Q: What does DFT (PBEsol) give for CoPtO2 delafossite (uniaxial strain ε = +3% along [0001])?
A: The theoretical E_gap is 0.00 eV.
As measured, unstrained CoPtO2 (delafossite 3R, R-3m) has a band gap of 0 eV (metallic, no gap).

Q: What does PBE+U give for tetragonal Ni2CdF8 in I422?
A: The magnetic moment per atom is 0.18 μB per atom.

Task: estimate the DFT (PBE) result for monoclinic PbSnSi in Cm (constrained to the SnGeSi lattice) (remark: doubtful).
Answer: D(E) averaged from about 0.2 eV below to about 0.2 eV above E_F 0.051 states/eV per atom

Q: What does DFT (PBE) give for orthorhombic ordered SrZr0.5Ti0.5O3 in Pmm2?
A: The mass density is 5.004 g/cc, the mean nearest-neighbour distance is 2.087 Å, the lattice constant a is 4.053 Å, the b-axis length is 8.021 Å, the c-axis lattice parameter is 4.189 Å and the average distance from the Sr site to its 12 nearest neighbors is 2.901 Å.